Calculated properties

C22H12N2O2S (space group P-1, No. 2), at 1 GPa by rVV10 -> lattice constant a 6.900 Å, lattice constant b 10.35 Å, lattice constant c 10.48 Å, density 1.678 g/cm³, mean distance to the nearest neighbour 1.206 Å, shortest distance from H to its first shell of neighbours 1.081 Å [lab value: C22H12N2O2S (P-1): a = 7.175, b = 10.612, c = 10.682 Å (173.1 K, X-ray diffraction, on the paper's own axes)]